6H-silicon carbide [P63mc, no. 186], -1.5% uniaxial strain along [0001] / PBE / hole mass (harmonic mean over directions) 0.520 m_e [experimental value: unstrained SiC (6H, P63mc): hole mass = 1 m_e (single overall value)]
ordered Ga0.5Al0.5N [R3m, no. 160] / GLLB-SC / hole mass (harmonic mean over directions) 0.554 m_e
wurtzite cadmium selenide, at 3 GPa / WC / hole mass (harmonic mean over directions) 0.172 m_e [experimental value: CdSe (P63mc) at ambient pressure: hole mass = 0.6 m_e (density-of-states)]
akimotoite (magnesium metasilicate), at 6 GPa / PBE (remark: doubtful) / hole mass (harmonic mean over directions) 2.401 m_e
MgGeO2 [R-3m, no. 166] / mBJ / hole mass (harmonic mean over directions) 0.666 m_e
cassiterite (stannic oxide) / PBEsol / hole mass (harmonic mean over directions) 1.397 m_e
Ba4Se3S [Pm-3m] / PBEsol / hole mass (harmonic mean over directions) 0.462 m_e / shear modulus (Hill average) 23.56 GPa / Young's modulus (Hill average) 59.50 GPa / highest zone-centre vibration of the computed cell 133.2 cm⁻¹ / energy of mixing from BaS and BaSe in the Fm-3m structure 8.966 meV/atom / Poisson's ratio (Hill average) 0.263
ScAgS2 [P3m1, no. 156] / r2SCAN / hole mass (harmonic mean over directions) 0.481 m_e
dolomite CaMgC2O6 [R-3], -3% biaxial strain in the (0001) plane / r2SCAN (remark: doubtful) / hole mass (harmonic mean over directions) 3.588 m_e
ordered Cs0.75K0.25Cl [Pm-3m, no. 221] / PBEsol (remark: doubtful) / hole mass (harmonic mean over directions) 1.598 m_e
sulvanite Cu3NbSe4 [P-43m] / PBE / hole mass (harmonic mean over directions) 0.661 m_e
CuAu-ordered In0.5Ga0.5P [P-4m2, no. 115], +2% biaxial strain in the (001) plane, other dimensions held / PBE / hole mass (harmonic mean over directions) 0.146 m_e
Cd3PbF8 [Pm-3m] / PBEsol / hole mass (harmonic mean over directions) 2.290 m_e / shear modulus (Hill average) 26.66 GPa / Young's modulus (Hill average) 73.45 GPa / highest zone-centre vibration of the computed cell 380.8 cm⁻¹ / energy of mixing from PbF2 and CdF2 in the Fm-3m structure 12.53 meV/atom / Poisson's ratio (Hill average) 0.378
2H-tin(IV) sulfide [P-3m1, no. 164], +1% biaxial strain in the (0001) plane, other dimensions held / PBE+D3 (remark: doubtful) / hole mass (harmonic mean over directions) 0.568 m_e
YSc2InN4 [Cmmm, no. 65] / r2SCAN (remark: doubtful) / hole mass (harmonic mean over directions) 0.473 m_e
Li2O [Fm-3m], -2% biaxial strain in the (001) plane / PBE / hole mass (harmonic mean over directions) 1.314 m_e / energy relative to the unstrained cell 4.139 meV/atom / mean in-plane stress, positive in tension -4.331 GPa
ordered AlSb0.75As0.25 [P-43m, no. 215] / PBEsol / hole mass (harmonic mean over directions) 0.174 m_e / shear modulus (Hill average) 30.91 GPa / Young's modulus (Hill average) 78.67 GPa / highest zone-centre vibration of the computed cell 348.8 cm⁻¹ / energy of mixing from AlAs and AlSb in the F-43m structure 23.06 meV/atom / Poisson's ratio (Hill average) 0.273
cuprite copper(I) oxide / PBEsol / hole mass (harmonic mean over directions) 0.346 m_e / shear modulus (Hill average) 5.70 GPa / Young's modulus (Hill average) 16.85 GPa / elastic constant C11 140.0 GPa / elastic constant C12 125.1 GPa [experimental value: hole mass = 0.7 m_e, shear modulus = 10.35 GPa (cuprite), Young's modulus = 30.1 GPa, C11 = 121 GPa, C12 = 105 GPa]
indium(III) phosphide, at 2 GPa / PBEsol / hole mass (harmonic mean over directions) 0.131 m_e / shear modulus (Hill average) 32.11 GPa / Young's modulus (Hill average) 84.45 GPa / elastic constant C11 103.1 GPa / elastic constant C12 62.48 GPa [experimental value: InP (F-43m) at ambient pressure: hole mass = 0.64 m_e (weighted average), shear modulus = 33 GPa, Young's modulus = 89 GPa, C11 = 101.1 GPa, C12 = 57.6 GPa (single crystal, 298 K)]
zinc telluride, +3% uniaxial strain along [111], other dimensions held / vdW-DF-C09 / hole mass (harmonic mean over directions) 0.176 m_e / energy relative to the unstrained cell 6.949 meV/atom / uniaxial stress, positive in tension 2.523 GPa [experimental value: unstrained ZnTe (F-43m): hole mass = 0.68 m_e]
rutile MgF2 [P42/mnm] / LAK / hole mass (harmonic mean over directions) 2.883 m_e
zinc-blende copper iodide / rSCAN / hole mass (harmonic mean over directions) 0.507 m_e [experimental value: hole mass = 1.4 m_e (γ)]
TiSiC2 [P-4m2, no. 115] / PBE / hole mass (harmonic mean over directions) 1.217 m_e
ordered Mg0.5Zn0.5Te [R3m, no. 160] / LDA / hole mass (harmonic mean over directions) 0.251 m_e